TiNbN2 (P-3m1)
functional: PBEsol
resistivity ρ at 300 K: 46.5 μΩ cm

HfTi3Ni4Sn4 (P-43m)
functional: PBEsol
volumetric mass density: 8.280 g/cm^3
average distance from each atom to its closest neighbor: 2.552 Å
lattice parameter a: 5.915 Å
average distance from Hf to its 4 nearest neighbors: 2.589 Å
average distance from Ti to its 4 nearest neighbors: 2.552 Å

LiAlGeO4 (I-4)
functional: PBEsol
volumetric mass density: 3.317 g/cm^3
average distance from each atom to its closest neighbor: 1.802 Å
lattice parameter a: 4.572 Å
c-axis length: 8.170 Å
average of the 4 shortest interatomic distances from the Al site: 1.762 Å

thallium(I) chloride (Fm-3m)
functional: r2SCAN
direction-averaged hole mass m_h (harmonic mean): 0.477 m₀
lab value: TlCl (CsCl structure, Pm-3m): hole mass = 0.98 m_e (along perpendicular, polaron mass, X point)

KF (Fm-3m)
functional: PBEsol
volumetric mass density: 2.608 g/cm^3
average distance from each atom to its closest neighbor: 2.645 Å
lattice parameter a: 5.289 Å
average of the 6 shortest interatomic distances from the F site: 2.645 Å
lab value: density = 2.48 g/cm³ (cubic, 298 K), a = 5.34 Å (rock-salt, powder X-ray diffraction)

geikielite (MgTiO3) (R-3)
functional: LDA
atomic volume: 9.9 Å³ per atom
lab value: volume = 10.25 Å³/atom (diffraction)

zinc-blende cadmium telluride (F-43m), under uniaxial strain of +3% in the [001] direction
functional: PET-OMat-S (machine-learned potential)
strain energy: 2.395 meV per atom
uniaxial normal stress (compression negative): 0.727 GPa

wurtzite AlN (P63mc), -0.75% uniaxial strain along [11-20]
functional: rSCAN
theoretical minimum direct band gap: 5.022 eV
lab value: unstrained AlN (2H, P63mc): band gap = 6.2 eV (300 K)

diamond cubic silicon (Fd-3m), under an applied pressure of 8 GPa
functional: GW (G0W0@PBE)
theoretical energy gap: 0.93 eV
lab value: Si (adamantine, Fd-3m) at ambient pressure: band gap = 1.12 eV (300 K)

zirconium nitride (Fm-3m), keeping the ZrC lattice
functional: LDA
density of states N(E) averaged over approximately E_F ± 0.2 eV: 0.351 states/eV per atom
average band velocity magnitude at E_F: 9.822 10⁵ m/s
direction-averaged ω_p: 8.502 eV
ρ × λ (directional average): 6.833 10⁻¹⁶ Ω m²
lab value: ZrN (Fm-3m): plasma energy = 8.08 eV (film, Drude-Lorentz fit to a published dielectric function)

tetragonal lithium metaborate, (001) in-plane biaxial strain of +1.5%
functional: PBE
theoretical energy gap: 7.88 eV
lab value: unstrained LiBO2 (P21/c): optical gap = 7.56 eV (vacuum-UV transmission cutoff)

YCu (Pm-3m)
functional: r2SCAN
formation enthalpy: -0.24 eV per atom
lab value: formation enthalpy = -39 kJ/mol